rhombohedral LuCuO$_{2}$ [No. 166]; PBEsol ΔSCF, scaled to measurement; estimated E$_{abs}$ (Ce³⁺, lowest 4f→5d) 2.88 eV